cubic Al1 Ba1 Ca1 O6 Ru1 (F-43m, No. 216); HSE06 hybrid DFT (remark: not the ground state); volume: 12 Å³ per atom
monoclinic C6H4Br2O2S (Pc, No. 7), -2% equibiaxial strain in (001); r²SCAN+D3(BJ); lattice constant a: 3.886 Å; lattice constant b: 10.91 Å; lattice constant c: 9.773 Å; density: 2.537 g/cm³; mean distance to the nearest neighbour: 1.341 Å; shortest distance from S to its first shell of neighbours: 1.724 Å
cubic Fe1 Zn6 (Fm-3m, No. 225), +1% equibiaxial strain in (111); r2SCAN meta-GGA; volume: 15 Å³ per atom
PbMn4Se2Te3 (I-4m2), on the lattice of PbCd4Se2Te3; r2SCAN meta-GGA; largest spin moment on one atom: 4.521 μB
trigonal C4 Mo1 Nb1 Si2 (P3m1, No. 156), P3m1 chemical order, 30% hetero-pairs; r²SCAN+rVV10 (remark: doubtful: it includes the strain energy of another functional's geometry); energy relative to the P3m1 order with 40% unlike pairs: -59.13 meV/atom
orthorhombic C3H20N4S10 (Fmm2, No. 42); DFT-LDA (remark: doubtful); hole mass (harmonic mean over directions): 5.630 m_e
beta-lithium orthotantalate (C2/c, No. 15), -2% uniaxial deformation along [100]; HSE06 hybrid DFT; calculated band gap: 6.2 eV; vs measured: unstrained Li3TaO4 (C2/c): smallest direct gap = 4.85 eV (diffuse reflectance)
orthorhombic Al5 Ru6 Si1 (Cmmm, No. 65); HSE06 hybrid DFT; formation energy: -0.9 eV per atom
rutile vanadium dioxide; DFT-LDA; density of states within about 0.2 eV of the Fermi level: 0.652 states/eV per atom; spin polarisation near the Fermi level: 47.19 %; largest spin moment on one atom: 0.685 μB
K2CdGeSe3S (Cmm2); HSE06 hybrid DFT; density: 3.999 g/cm³; mean distance to the nearest neighbour: 2.626 Å; lattice constant a: 11.36 Å; lattice constant b: 11.42 Å; lattice constant c: 6.812 Å
Cr3Si (Pm-3n), +3% biaxial strain in the (001) plane; HSE03; density of states within about 0.2 eV of the Fermi level: 0.505 states/eV per atom
C4Br4S3 (P-1), on the lattice of C4Cl4S3; PET-MAD-S 1.6+D3(BJ) (machine-learned potential); bulk modulus: 19 GPa
tetragonal Ge1 Mn2 W1 (P4/mmm, No. 123); rSCAN; volume: 12 Å³ per atom
tin disulfide (SnS2), 2D slab; DFT (PBEsol); hole mass (harmonic mean over directions): 0.445 m_e
monoclinic ordered SnPtS1.5Se2.5 (Pm, No. 6), constrained to the Ti2Pt2S3Se5 lattice; rev-vdW-DF2; onset of strong absorption (10 per μm): 1.297 eV; reflectance at 589 nm: 48.88 %; refractive index at 589 nm: 4.016; extinction coefficient at 589 nm: 2.503; refractive index at 193 nm: 1.626; extinction coefficient at 193 nm: 2.344
hexagonal Ru1 Si1 Zr1 (P-62m, No. 189); r2SCAN meta-GGA; volume: 16 Å³ per atom; vs measured: volume = 15.78 Å³/atom (diffraction)
rhombohedral Be2 Hg2 Mg1 Te5 (R3m, No. 160), at p = 4 GPa; r2SCAN meta-GGA; hole mass (harmonic mean over directions): 0.338 m_e
monoclinic Cd2 Mg1 Te6 Zn3 (Cm, No. 8); PET-OMat-S (machine-learned potential); formation energy: -0.5 eV per atom
tetragonal Fe3 Ni5 (P4/mmm, No. 123), at p = 9 GPa; r2SCAN meta-GGA; magnetic moment: 1.5 μB per atom
hexagonal Al2 Fe1 Zr6 (P-62m, No. 189); SOGGA; formation energy: -0.3 eV per atom
orthorhombic Ir1 Ru5 (Cmmm, No. 65), at p = 12 GPa; DFT (PBEsol); calculated band gap: 0.0 eV
tetragonal As2 Ge1 Pb1 (I-42d, No. 122); HSE06 hybrid DFT; calculated smallest direct gap: 0.271 eV
hexagonal Pd1 Sn1 U1 (P63/mmc, No. 194); LDA+SOC; magnetic moment: 0.7 μB per atom
cubic Ba1 Pt1 Zn3 (Pm-3m, No. 221); LDA+SOC; formation energy: -0.4 eV per atom